rVV10 run on SnPb3F4Br4 (Cm), +1.6% uniaxial strain parallel to [010] (remark: without LO-TO splitting) finished: top optical phonon = 324 cm⁻¹
DFT (LDA) run on Ti3Mo2WGe2Si (Amm2) finished: energy of formation = -0.53 eV per atom
PET-OMat-S (machine-learned potential) run on ordered HfSi1.5Ge0.5C2 (R3m), 6 GPa finished: lowest optical phonon at the zone centre (negative if imaginary) = 40.19 cm⁻¹
DFT-PBEsol run on Sn2ClF5 (I4mm) finished: mean electron mass = 0.48 electron masses
DFT (LDA) run on CaPbScIn (F-43m) finished: lowest optical phonon at the zone centre (negative if imaginary) = 101.8 cm⁻¹
SCAN run on Sc2ZrGaC (P4/mmm) (remark: doubtful: it includes the strain energy of another functional's geometry) finished: energy of formation = -0.77 eV per atom
DFT-r2SCAN run on Rb2AuF5 (P4/mmm) finished: lowest optical phonon at the zone centre (negative if imaginary) = -37.59 cm⁻¹
MACE-MPA-0 (machine-learned potential) run on Ag2SiSn (P4/mmm) finished: energy of formation = 0.25 eV per atom
DFT-HSE06 run on Ni4Ag (R-3m) finished: net moment = 0.70 μB per atom
DFT-r2SCAN run on ordered LaLuS2Te0.5Se0.5 (C2) (remark: doubtful: the cell and its end members may not have kept one structure) finished: energy of mixing from Lu4S4TeSe and La4S4TeSe in the C2/m structure = 30.61 meV/atom
DFT-PBEsol run on Na2InRhCl6 (R3) finished: lowest optical phonon at the zone centre (negative if imaginary) = 70.24 cm⁻¹
BEEF-vdW run on Fe4GaZn (P-1) finished: net moment = 1.50 μB per atom
r²SCAN+D3(BJ)-ATM run on HfPt2S6 (R-3) finished: mean electron mass = 1.07 electron masses
DFT-r2SCAN run on CuAu-ordered copper indium sulfide finished: longitudinal speed of sound in a polycrystal = 4.823 km/s, transverse speed of sound in a polycrystal = 2.402 km/s, elastic Debye temperature = 289.9 K [experimental value: CuInS2 (I-42d): Debye temperature = 273 K (calorimetric, low-temperature heat capacity)]
MACE-MPA-0 (machine-learned potential) run on ordered ScAgAl0.5Ga0.5 (Amm2) (remark: doubtful: the cell and its end members may not have kept one structure) finished: energy of mixing from ScAgGa and ScAgAl in the P-6m2 structure = -0.424 meV/atom
DFT-r2SCAN run on orthorhombic copper germanium selenide (Imm2), (010) biaxial strain, ε = -0.5% finished: density of states within about 0.2 eV of the Fermi level = 0.120 states/eV per atom, energy relative to the unstrained cell = 0.419 meV/atom, mean in-plane stress, positive in tension = -0.637 GPa